MACE-MPA-0 (machine-learned potential) run on cubic Ta3WC4 in Pm-3m finished: atomic volume = 11 Å^3/atom
optB88-vdW run on RhPt in P4/mmm, +0.8% biaxial strain in the (110) plane finished: atomic volume = 15 Å^3/atom
DFT-PBEsol run on B20 MnSi finished: atomic volume = 11 Å^3/atom; vs lab value: volume = 11.84 Å³/atom (diffraction)
DFT-PBEsol run on monoclinic Y3Sc2InN6 in P2/m finished: atomic volume = 13 Å^3/atom
DFT (LDA) run on tetragonal InPS4 in I-4 finished: atomic volume = 23 Å^3/atom; vs lab value: volume = 23.87 Å³/atom (diffraction)
DFT (LDA) run on tetragonal InS in I4/mcm finished: atomic volume = 23 Å^3/atom; vs lab value: InS (Pnnm): volume = 23.29 Å³/atom (diffraction)
SevenNet-0 (machine-learned potential) run on orthorhombic GeO2 in Pna21 finished: atomic volume = 16 Å^3/atom; vs lab value: GeO2 (P42/mnm): volume = 9.23 Å³/atom (diffraction)
DFT-PBE run on tetragonal WIrO6 in P4/mmm, -0.5% isotropic strain within the (100) plane finished: atomic volume = 14 Å^3/atom
DFT (LDA) run on hexagonal ThCu2H2 in P6/mmm finished: atomic volume = 12 Å^3/atom
MEAM (force field) run on rhombohedral MnFe3 in R-3m, +1% isotropic strain within the (11-20) plane finished: atomic volume = 12 Å^3/atom
PET-OMat-S (machine-learned potential) run on monoclinic Al2GeSiO7 in Cm, -0.75% isotropic strain within the (001) plane finished: atomic volume = 11 Å^3/atom
DFT-PBEsol run on monoclinic NiPtAg6Cu8 in Pm, -2.4% isotropic strain within the (010) plane finished: atomic volume = 13 Å^3/atom
DFT-PBEsol run on rhombohedral ordered In1.5Ga0.5S3 in R3 finished: atomic volume = 21 Å^3/atom
DFT-PBEsol run on orthorhombic CsGaOSe in Pmm2, at p = 4 GPa finished: atomic volume = 23 Å^3/atom
DFT-r2SCAN run on tetragonal Sr3Ti2SnO9 in P4/mmm finished: atomic volume = 12 Å^3/atom
PET-MAD-S 1.6 (machine-learned potential) run on tetragonal Si3Al in I4/mmm, at p = 8 GPa (remark: doubtful: it relaxed to a cell whose proportions differ from the given one's by over 8%) finished: atomic volume = 13 Å^3/atom